## β-GaO(OH)
derived from AMSET without the carriers' screening of phonons (r2SCAN's bands fitted to HSE06's, with spin-orbit coupling), and from the phonons' Boltzmann equation (r2SCAN+rVV10) results
peak p-type ZT at 600 K with the lattice thermal conductivity scaled from 300 K: 0.0259

## Ba2InSbO6 (Fm-3m)
r2SCANh results
electronic dielectric constant: 4.04
frequency of the lowest-lying optic mode at the zone centre: 73 cm^-1
highest optical phonon frequency for q → 0 including the nonanalytic term: 769 cm^-1

## Hf2NbIn (P4/mmm)
r2SCAN meta-GGA results
net spin moment: 0.0 μB/atom

## hexagonal Dy(OH)3 (P6_3/m)
r2SCANh results
electronic dielectric constant: 3.05
frequency of the lowest-lying optic mode at the zone centre: 117 cm^-1
highest optical phonon frequency for q → 0 including the nonanalytic term: 3858 cm^-1

## defect zinc-blende Si3P4
r2SCAN meta-GGA results
ΔE_f: -0.1 eV/atom

## Ca2AlTiO5 (Ima2)
r2SCAN meta-GGA results
remark: the magnetic order is undecided
net spin moment: 0.1 μB/atom

## Ba4Ta2O9 (P-6)
r2SCANh results
net spin moment: 0.0 μB/atom

## Bi2FeO6 (C2/c)
r2SCAN meta-GGA results
net spin moment: 0.0 μB/atom

## SrAu2O4 (I4_1/a)
r2SCAN0 results
low-frequency dielectric constant: 9

## wolframite-type ZnWO4
r2SCAN meta-GGA results
volume per atom: 11 A^3/atom
lab value: volume 11.03 Å³/atom (diffraction)

## CaHg(CO3)2 (R-3)
r2SCAN with independent particles and HSE06's gap, at 589 nm results
birefringence Δn at 589 nm for a photon energy below the direct gap: 0.223
n at 589 nm (for ħω < direct E_g): 1.80

## ErBi2O4I (P4/mmm)
HSE06 hybrid DFT results
remark: 4f levels left out
calculated energy band gap: 2.3 eV

## Ba3Ga2Ge2 (Immm)
linear response in r2SCAN results
λ_ep: 0.378

## ZrWO4 (I41/amd)
r2SCAN+U results
volume per atom: 11 A^3/atom

## Y5InTe4 (I4/m)
r2SCAN+rVV10 results
D_calc: 6.07 g/cm3
signed distance to the hull of all other phases (positive above): -4 meV/atom
cohesive energy: 4.85 eV/atom
density of states at the Fermi level: 0.37 per eV per atom

## chalcopyrite AgAlSe2 (I-42d)
r2SCANh results
low-frequency dielectric constant: 8